3R-AlCuO2, +1.6% uniaxial strain along [11-20] by AM05 → volume 10.1 Å³ per atom [measured: unstrained AlCuO2 (R-3m): volume 10.04 Å³/atom (diffraction)]
Sc2MoAl3 in R-3m by PET-OMat-S (machine-learned potential) → volume 18.2 Å³ per atom
calcium cadmium oxide (CaCdO2) in Pnma by SCAN+rVV10 → volume 13.6 Å³ per atom
C6CdCs2FeN6 in Fm-3m, at 4 GPa by LAK → volume 18.5 Å³ per atom
As2CsMg4P in P4/mmm by r2SCAN → volume 26.3 Å³ per atom
C2Ge3Si5 in R3m, at 2 GPa by HSE06 → volume 16.2 Å³ per atom
K2TiCl2I4 in C2/m by HSE06 → volume 37.2 Å³ per atom
N2O8SnSr in C2/m by SevenNet-l3i5 (machine-learned potential) → volume 12.6 Å³ per atom
intermetallic Rb2In2PbSn in P4mm by r²SCAN+rVV10 → volume 35.5 Å³ per atom
intermetallic TiRhNiAl in F-43m by r²SCAN+rVV10 → volume 13.3 Å³ per atom
magnesite (CMgO3), -0.75% biaxial strain in the (0001) plane by WC → volume 9.3 Å³ per atom [measured: unstrained CMgO3 (R-3c): volume 9.30 Å³/atom (diffraction)]
Cd4Hg2Se2TeS3 in C2 by r²SCAN+rVV10 → volume 27.8 Å³ per atom
magnesium yttrium zirconium nitride (MgY2ZrN4) in I-42m by HSE06 → volume 16.2 Å³ per atom
intermetallic CaScAu2Ga2 in P-3m1 by HSE06 → volume 20.4 Å³ per atom
Sr3W2O9 in R-3m by r2SCAN → volume 12.8 Å³ per atom
AlPSi in P3m1, -4.5% uniaxial strain along [0001] by PET-OMAD-S (machine-learned potential) → volume 19.9 Å³ per atom
palladium selenide (Pd3Se2) in R32 by PBEsol → volume 18.3 Å³ per atom
Sr2AuP in Fm-3m by TM → volume 25.9 Å³ per atom
intermetallic MgAu5 in P-62m by PBEsol → volume 17.0 Å³ per atom
calcium hafnium zirconium antimonide (Ca3HfZr2Sb6) in Cm by SG4 → volume 27.4 Å³ per atom
C6Si5W in P3m1 by HISS → volume 10.6 Å³ per atom
NbFe2In in Fm-3m, +1% biaxial strain in the (110) plane by r2SCAN → volume 14.3 Å³ per atom
Sc2Co3Ir3B4 in Cmmm by PET-OMat-S (machine-learned potential) → volume 11.8 Å³ per atom
PtCuZn4 in C2/m by HSE06 → volume 14.0 Å³ per atom